Formula	Symmetry	Case	Theory	Remark	Result	experiment
rhombohedral ZnSn5P6O24	R3	-	r²SCAN	-	self-trapping energy of the electron polaron 1.63 eV; self-trapped electron level depth 3.71 eV; Sn-centered electron polaron level depth 3.71 eV	-
triclinic RuGa8Ag7Te4S12	P1	-	r²SCAN	-	magnetic moment per atom 0.00 μ_B/atom	-
rhombohedral Hf2CN	R-3m	-	r²SCAN	-	cell volume per atom 12.0 A^3/atom	-
tetragonal SnZn3As2Te2	P-4m2	-	r²SCAN+rVV10	-	static relative permittivity ε_r screening a point charge 12.8	-
monoclinic IrW	P2/m	-	PBEsol	-	enthalpy of formation -0.18 eV/atom	-
CuSn2(AsO4)3	Cc	-	r²SCAN	-	enthalpy of formation -1.37 eV/atom	-
face-centered cubic cadmium	-	-	r²SCAN	-	magnetic moment per atom 0.00 μ_B/atom	-
monoclinic Ba2CBi(010) surface	Cc	-	r²SCAN	-	NH3 adsorption energy ΔE_ads in the molecular state from r2SCAN -0.75 eV	-
orthorhombic Cu17NiGe2	Pmm2	-	r²SCAN	-	bulk modulus K 159 GPa	-
MgSn(BO3)2	R-3	-	r²SCAN+U, scaled to measurement	-	photoluminescence (PL) emission energy of divalent manganese from r2SCAN with a Hubbard U correction 1.90 eV	-
monoclinic SnAlPt8Ge6(011) surface	Pm	-	RPBE	-	adsorption energy of atomic oxygen at the GGA-RPBE level 0.94 eV; adsorption energy of CO calculated with the RPBE functional -0.63 eV; ΔE(*O) − ΔE(*CO) (GGA-RPBE) 1.57 eV	-
monoclinic CuLiO2	P2_1/m	-	r²SCAN+U+rVV10	-	crystal density 4.63 g/cm³; formation energy ΔE_cp relative to the most competing phases 29 meV atom⁻¹	-
CsC7Bi3	Pc	-	r²SCAN+rVV10	-	rigidity modulus 32 GPa; Young's modulus (Y) 79 GPa	-
hexagonal Sc16CsTe20	P-6m2	-	r²SCAN+rVV10	metallic, and in good metals electrons carry most of the heat	average sound velocity v_m 1.62 km s⁻¹; max. P-wave velocity V_P over all directions 3.68 km s⁻¹; minimum acoustic velocity v_min over all propagation directions 1.02 km s⁻¹; polycrystalline acoustic impedance 13.9 MRayl; minimum lattice thermal conductivity at 300 K (Cahill model) 0.33 W/(m·K)	-
orthorhombic MgCa3Te4	Cmmm	-	r²SCAN	-	enthalpy of formation -1.67 eV/atom	-
Li2SrSiO4	I-42m	-	HSE06	-	computed bandgap 6.94 eV	-
tetragonal vanadium antimonate	I4_1/amd	-	DD-r²SCANH with spin-orbit coupling	-	difference between the lowest direct and fundamental band gaps (E_dir − E_g) in DD-r2SCANH 0.00 eV	-
monoclinic Ti3Tl4S14	C2/c	-	an optimally tuned hybrid (PBE-based)	-	tuned short-range exact-exchange mixing parameter 22.2 %; spatial spread of the Wannier orbital on which the hybrid functional is tuned 2.80 Å²	-
Ba3FeSi2O8	C2/m	-	r²SCAN	-	crystal density 5.38 g/cm³; formation energy ΔE_cp relative to the most competing phases 42 meV atom⁻¹; E_coh per atom 6.01 eV/atom	-
orpiment (arsenic trisulfide)	P2_1/c	-	r²SCAN, over all directions	-	CBM effective mass 1.36 m_e	-
RbZr2Au3Ga3	P-6m2	-	r²SCAN+rVV10	-	computed bandgap 0.00 eV	-
tetragonal cadmium metaborate	I-4	ion: Cu, by: interstitial, directions: 1	r²SCAN (on a learned potential's structures, which DFT didn't relax again where its forces were small, with any size correction from that potential's own relaxations)	-	copper interstitial migration energy along the most favorable pathway 1.73 eV	-
tetragonal Zn3Ba5	I4/mcm	-	PBEsol	-	crystal density 4.83 g/cm³; formation energy ΔE_cp relative to the most competing phases 55 meV atom⁻¹; D(E_F) 1.57 per eV per atom	-
orthorhombic Al8Zn16La5Ba2Na	Pmmm	-	r²SCAN+rVV10	-	cell volume per atom 21.6 A^3/atom	-
tetragonal NiAs2O4	P4_2/mbc	-	r²SCAN+U	-	rigidity modulus 30 GPa; Young's modulus (Y) 80 GPa	-
wurtzite CdSe	P63mc	-	r²SCAN+rVV10	-	cell volume per atom 28.4 A^3/atom	volume 28.05 Å³/atom (diffraction)
diopside (calcium magnesium metasilicate)	C2/c	-	a hybrid's calculation of manganese's light (HSE06 ΔSCF on r²SCAN+U's structure, scaled to measurement)	-	Mn²⁺ emission energy 1.82 eV	-
orthorhombic germanium diarsenide	Pbam	-	HSE06	-	computed bandgap 1.46 eV	band gap 1.06 eV (orthorhombic GeAs2 type)
orthorhombic Ga8Zn3O3N8HF	Pmn2_1	-	HSE06+D3	-	cell volume per atom 11.1 A^3/atom	-
monoclinic W7Ba16PoO40	Cm	-	HSE06	-	enthalpy of formation -2.62 eV/atom	-
trigonal zinc selenide	P-3m1	-	r²SCAN+rVV10	-	rigidity modulus 14 GPa; Young's modulus (Y) 36 GPa	ZnSe (F-43m): shear modulus 29.1 GPa, Young's modulus 70 GPa (polycrystal, CVD)
orthorhombic Sn2ZrO6	Pbcn	-	HSE06	-	computed bandgap 4.33 eV	-